Computed values

## Mo3GeSi5 (Fmm2, No. 42), Al_Si center (next to 3 Ge, 5 Mo and 2 Si), site fraction 1/15
PBEsol results
substitution energy: 0.29 eV

## Sc3B5AsP7 (Pm, No. 6)
PBEsol results
density of states within about 0.4 eV of the Fermi level: 0.274 states/eV per atom
energy of mixing from Sc3B5As8 and Sc3B5P8 in the Pm structure: 28.97 meV/atom

## chalcopyrite cadmium germanium diarsenide(110) surface, 6.3-Å-thick slab
PBE results
electron affinity: 4.61 eV

## Ba2PdO3 (Immm, No. 71)
PBE results
density of states within about 0.4 eV of the Fermi level: 0.193 states/eV per atom

## SnSi4Ge3C2 (Imm2)
PET-OMAD-S (machine-learned potential) results
bulk modulus: 103 GPa

## VMoGe4 (P21/m), (010) surface, 6.9 Å film
PW91 results
density of states within about 0.2 eV of the Fermi level: 0.760 states/eV per atom

## SnSSe (P-3m1, No. 164)
PBE0@PBE results
computed band gap: 2.08 eV
experiment: SnSSe (alloy, P-3m1): band gap = 1.59 eV (nanostructure, diffuse reflectance)

## Zr3Te2S (R32, No. 155)
PBE results
highest zone-centre vibration of the computed cell: 245.8 cm⁻¹
energy of mixing from ZrTe and ZrS in the P-6m2 structure: 113.0 meV/atom

## AlIn2GaN2As2 (P2, No. 3)
PBE results
density: 5.471 g/cm³
mean distance to the nearest neighbour: 2.182 Å
lattice constant a: 5.305 Å
lattice constant b: 5.349 Å
lattice constant c: 5.393 Å
β of the conventional cell: 90.84 °

## rhombohedral silver antimony ditelluride(11-20) surface, 8.6-Å-thick slab
PBEsol results
density of states within about 0.2 eV of the Fermi level: 0.180 states/eV per atom

## GeSc2SeTe3(100) surface (Imm2, No. 44), 14.5-Å-thick slab
optB86b-vdW results
remark: doubtful: it includes the strain energy of another functional's geometry
surface energy: 0.32 J/m2

## ZrTi2SnS8 (P2, No. 3), two-dimensional structure, 2 monolayers
LDA results
remark: doubtful: the cells may differ in a second way, such as a distortion that only some of them made, so their differences needn't come from the stated change
electron affinity: 6.18 eV